First-principles data

At the r²SCAN level, Ba2CuO6Sb [No. 225] shows a calculated density of 7.01 g/cm^3, an E_hull (compound itself excluded from the hull) of 53 meV per atom, a cohesive energy per atom of 4.76 eV atom⁻¹ and a DOS at the Fermi level of 0.05 per eV per atom. According to r2SCAN+U+rVV10, Cl8CrNa5 [No. 65] (remark: the magnetic order is undecided) has a magnetization M of 0.21 μB per atom. According to PBE, O2Zr [No. 63] has a calculated density of 3.03 g/cm^3, an E_hull (compound itself excluded from the hull) of 126 meV per atom and a cohesive energy per atom of 7.44 eV atom⁻¹. Experimentally, O2Zr (phase not stated) has a density of 6.1 g/cm³ (structural zirconia ceramic) and a cohesive energy of 7.7 eV per atom (heat of atomization, solid oxide). According to r2SCAN+rVV10, Cl2Cs2I4Tc [No. 139] has a cell volume per atom of 37.9 Å³ per atom. At the PBEsol level, NbSb5U3 [No. 193] shows a calculated density of 11.17 g/cm^3 and a DOS at the Fermi level of 2.35 per eV per atom. According to r2SCAN+U, MnO2Zn [No. 8] has a calculated density of 5.05 g/cm^3 and an E_hull (compound itself excluded from the hull) of 17 meV per atom. According to r2SCAN+rVV10, BBr2H4Y [No. 15] has a magnetization M of 0.00 μB per atom. At the r²SCAN level, Ni12Sr [No. 139] shows a calculated density of 8.24 g/cm^3, an E_hull (compound itself excluded from the hull) of 71 meV per atom, a cohesive energy per atom of 4.37 eV atom⁻¹ and a DOS at the Fermi level of 1.26 per eV per atom. According to r2SCAN+U, CoGeO3 [No. 70] has a cell volume per atom of 10.4 Å³ per atom. As measured, CoGeO3 (C2/c) has a volume of 11.11 Å³/atom (diffraction). At the r²SCAN level, ReRhRu [No. 63] shows a magnetization M of 0.00 μB per atom. According to r2SCAN+D4, B2H6 [No. 12] has a cell volume per atom of 9.1 Å³ per atom. Experimentally, B2H6 (P21/c) has a volume of 9.92 Å³/atom (diffraction). According to r²SCAN, AgPd2Se4Sn [No. 166] has a magnetization M of 0.00 μB per atom. According to r2SCAN+U, Co2Fe2MnO8Ti [No. 12] has a maximum local moment m_max of 4.10 Bohr magnetons, a saturation magnetization of 0.08 T and an energy gain of the FM state over the most stable alternative spin configuration of -78 meV per magnetic atom. At the derived from the filling of voids (a learned potential's choice of filling) level, F6RaV [No. 166] shows a gravimetric capacity when filled with Li of 67 mAh/g. According to r2SCAN+rVV10, K2CoSe2 [Ibam] has a calculated band gap E_g of 1.55 eV. According to r²SCAN, CaMgZnAs2 [P-3m1] has a calculated density of 4.23 g/cm^3, an E_hull (compound itself excluded from the hull) of -2 meV per atom and a cohesive energy per atom of 3.17 eV atom⁻¹. According to HSEsol, AgBiSe4Sn2 [No. 12] has a cell volume per atom of 25.2 Å³ per atom. At the PBE0 level, O6Te2Th [No. 14] shows a calculated minimum direct energy gap of 5.89 eV, a calculated fundamental gap including spin–orbit effects of 5.79 eV and a calculated density of 6.55 g/cm^3. In the lab, O6Te2Th (cubic) shows a density of 5.95 g/cm³ (X-ray density, powder X-ray diffraction). At the r²SCAN level, Pt2CdZnGa2 [P4/nmm] shows a magnetization M of 0.00 μB per atom. According to r2SCAN+rVV10, SnBr2 [Pnma] has a magnetization M of 0.00 μB per atom. At the r2SCAN+rVV10 level, MnS2 [No. 166] shows a maximum local moment m_max of 3.00 Bohr magnetons, a saturation magnetization of 0.00 T and an energy gain of the FM state over the most stable alternative spin configuration of -1.8 meV per magnetic atom. When MnS2 (pyrite, Pa-3) is measured, the ordered moment is 5 μB (for Mn). At the r2SCAN+rVV10 level, CoO6V3 [No. 146] shows a calculated band gap E_g of 0.00 eV. According to r²SCAN, B4Be2Ti5 [No. 115] has a G of 155 GPa and a Young's modulus (Y) of 358 GPa. At the r²SCAN level, Cu2Ga3Mn3Ni8 [No. 47] shows a maximum local moment m_max of 3.65 Bohr magnetons, a saturation magnetization of 0.90 T, an absolute value of the spin polarization at E_F of 1 % and an energy gain of the FM state over the most stable alternative spin configuration of 71 meV per magnetic atom.